Computed values

| Crystal | Symmetry | System | Functional | Remark | Result | measured |
|---|---|---|---|---|---|---|
| Ge2Si | Imma | shear strain of +0.75% between the [001] and [100] directions | Tersoff (force field) | - | energy relative to the unstrained structure 0.260 meV per atom; shear stress component 0.511 GPa | - |
| wurtzite InN | P63mc | - | GGA-PBEsol | - | elastic stiffness constant C44 47.66 GPa; νH 0.324; HV (empirical estimate) 8.142 GPa; polycrystalline longitudinal elastic wave velocity vl 5.475 km s⁻¹; polycrystalline transverse sound velocity 2.795 km s⁻¹; elastic-constant Debye temperature TD 374.0 K | Vickers hardness 11.2 GPa, Debye temperature 660 K (calorimetric, fit over narrow temperature range, heat capacity Debye fit); InN (P63mc): C44 55 GPa (film, grazing-incidence inelastic x-ray scattering) |
| calcium zinc oxide CaZnO2 | P3m1 | at the lattice parameters of CdZnO2 | GGA-PBE | - | calculated lowest direct bandgap 1.521 eV | - |
| TiO2 | Fm-3m | on the lattice of ZrO2 | GGA-PBEsol | - | hole effective mass (harmonic mean over directions) 0.574 m0 | unstrained TiO2 (anatase, I41/amd): hole mass 0.8 m_e |
| hafnium titanium nitride HfTi2N3 | P2/m | - | GGA-PBEsol | - | mean density of states in a window of roughly ±0.4 eV centred on EF 0.411 states/eV per atom | - |
| gallium aluminum antimonide GaAl4Sb5 | R3m | - | GGA-PBEsol | - | lattice constant a 4.344 Å; unit-cell parameter c 53.16 Å; crystallographic density Dx 4.509 g cm⁻³; average nearest-neighbor distance 2.657 Å | - |
| Al3Mo2 | Fmmm | - | TPSS | - | mean density of states in a window of roughly ±0.2 eV centred on EF 0.426 states/eV per atom | - |
| SnSi6C3 | Cm | 6 GPa | GGA-PBEsol | - | mean atomic volume 13.1 A^3/atom | - |
| NaYBi6 intermetallic | P4/mmm | (001) plane strained biaxially by -1% | GGA-PBEsol | - | mean density of states in a window of roughly ±0.2 eV centred on EF 0.480 states/eV per atom; mean in-plane stress σ∥ (positive = tensile) -0.410 GPa | - |
| cobalt zinc telluride CoZnTe2 | P-4m2 | (001) plane strained biaxially by +3% | r²SCAN | - | magnetic moment 0.00 μ_B/atom | - |
| GaBAsSb | R3m | - | LDA | - | min. optical phonon freq. at Γ (imag. as negative) 33.01 cm-1 | - |
| MnSO4 | Cmcm | spin polarization neglected | GGA-PBEsol | - | mean atomic volume 9.7 A^3/atom | MnSO4 (Cmcm): volume 12.09 Å³/atom (diffraction) |
| potassium niobium oxide K3NbO8 | I-42m | - | revTPSS | - | electron band mass 2.71 m0 | - |
| calcium strontium titanium oxide CaSrTi2O6 | Amm2 | (001) plane strained biaxially by -3% | r²SCAN | doubtful | hole effective mass (harmonic mean over directions) 1.318 m0; energy relative to the unstrained structure 26.27 meV per atom | - |
| h-BN-type MgO | - | - | r²SCAN | doubtful: it includes the strain energy of another functional's geometry | formation energy per atom -2.98 eV atom⁻¹ | MgO (Fm-3m): formation enthalpy -602 kJ/mol (298 K) |
| GeSiN2O | P1 | 71% unlike-species pairs, P1 ordering | GGA-PBEsol | - | energy relative to the Cm ordering -1.908 meV per atom | - |
| silver copper chloride AgCu5Cl6 | P3m1 | -0.75% uniaxial strain parallel to [11-20] | LDA | - | lattice constant a 3.679 Å; unit-cell parameter c 19.07 Å; crystallographic density Dx 4.770 g cm⁻³; average nearest-neighbor distance 2.251 Å; distance from chlorine to the closest atom in its first coordination shell 2.217 Å; maximum first-shell bond length around chlorine 2.434 Å | - |
| Pt4Se5Te3 | P3m1 | - | PBE+D3(BJ) | - | mean density of states in a window of roughly ±0.4 eV centred on EF 0.330 states/eV per atom | - |
| Ga4As2N3Sb3 | Cm | - | r²SCAN | - | mean first-shell distance at the As site 1.936 Å | - |
| mercury sulfide HgS | P63mc | -2% uniaxial strain parallel to [11-20] | SevenNet-l3i5 (machine-learned potential) | - | energy relative to the unstrained structure 1.324 meV per atom; stress along the uniaxial loading direction (positive for tension) -0.782 GPa | - |
| potassium silver thallium fluoride K2AgTlF6 | Fm-3m | - | PET-OMat-S+D3(BJ) (machine-learned potential) | without LO-TO splitting | maximum zone-center phonon frequency (no LO-TO splitting) 408 cm-1 | - |
| Sb2CoFeO6 | R3 | - | GGA-PBE | doubtful | electron band mass 3.19 m0 | - |
| copper oxide Cu2O | R-3m | +2.4% uniaxial strain parallel to [1-100] | GGA-PBEsol | - | min. optical phonon freq. at Γ (imag. as negative) 76.57 cm-1 | - |
| Ga2PAs | Cm | -1.6% uniaxial strain parallel to [001] | GFN1-xTB (tight binding) | - | mean atomic volume 23.0 A^3/atom | - |